First-principles data

crystal  space group  case  theory  result  experiment
rutile platinic oxide  #136  -  r2SCAN  volume 10.9 Å³/atom  -
LiCl (lithium chloride)  #225  -  HSE06+D3  computed least direct gap 8.23 eV; density 2.26 g/cm³  band gap 9.4 eV (NaCl structure), density 2.068 g/cm³ (single crystal, 295 K)
H|Ge1Si1|H at −1% strain with 12.5×10¹² electrons per cm²  -  -  VASP (PBE, rigid bands)  Stark shift of the gap 64 meV; capacitance-equivalent thickness 1.66 nm  -
cubic perovskite caesium magnesium fluoride  -  -  GW (G0W0 from r2SCAN)  computed band gap 11.41 eV  -
LaAlSi2  P-3m1  (10-11) surface  r2SCAN  surface energy 0.86 J/m2  -
KLi2Sb  P63/mmc  interstitial H  r2SCAN, against HSE06's band edges  defect's donor level, below the conduction-band bottom 0.86 eV; interstitial hydrogen's acceptor level above the valence-band top 0.24 eV; defect's deepest level, from the nearer band edge 0.24 eV  -
Mg2(difluoroterephthalate)(terephthalate)(pyrazine)  -  -  Ours   (rVV10)  binding of NF3 24.1 kJ/mol; density 0.674 g/cm³; largest sphere that fits 9.46 Å; largest sphere that passes 7.5 Å  -
NbAs (niobium monoarsenide)  #109  -  r2SCAN  formation energy -0.79 eV/atom  -
La2C2O  #129  -  r2SCAN+rVV10  net magnetic moment 0.00 μB/atom  -
Ce2N2Po  #12  -  r2SCAN+rVV10  volume 21.1 Å³/atom  -
SrPbSe2  #166  -  r2SCAN+rVV10  net magnetic moment 0.00 μB/atom  -
Br|Ge4Si2|Br at −3% strain with 20×10¹² electrons per cm²  -  -  Quantum ESPRESSO (PBE, charged gate)  Stark shift of the gap 81 meV; capacitance-equivalent thickness 1.43 nm  -
Cu4Zn2Sc2S7  #160  -  PBEsol  net magnetic moment 0.00 μB/atom  -
LiGaSi2N4  Pm  -  HSE06  computed band gap 3.73 eV  -
Si: silicon with 4 H added, structure cccc9d  -  -  Ours   (PBEsol)  energy from the start 0.26 eV  -
α-diarsenic triselenide  -  hydrogen in an interstitial position  the study of a defect (r2SCAN+rVV10, against HSE06's band edges)  defect's formation energy in mid-gap, under the growth that favours it 1.50 eV  -
chalcopyrite-type CuPN2  -  -  r2SCAN+rVV10  volume 9.5 Å³/atom  -
ThRh3B  #221  -  r2SCAN  net magnetic moment 0.00 μB/atom  -
wurtzite magnesium selenide  -  -  r2SCAN  shear modulus 17 GPa; Young's modulus 47 GPa  -
TaS2 (tantalum disulphide)  #186  -  rev-vdW-DF2  formation energy -1.10 eV/atom  TaS2 (P63/mmc): formation enthalpy -354 kJ/mol (powder, Kubaschewski's thermochemical tables)
TiC on 1.8 nm HfO2 and 0.7 nm SiO2, oxygen plane with 3 N, contact plane with 4 Hf  -  -  Ours   (PBE)  threshold voltage -0.406 V; log10 of the gate leakage -0.925 A/cm²; channel charge 18.2 10¹²/cm²; effective work function 3.80 eV; work of separation 7.95 J/m²  -
beta-trilithium tantalate  -  -  r2SCAN  formation energy -2.71 eV/atom  -
Pb2(BO3)I  P321  -  HSE06+D3  volume 21.8 Å³/atom  -
ordered LaBr1.5Cl1.5  #174  -  r2SCAN+D3  volume 28.5 Å³/atom  -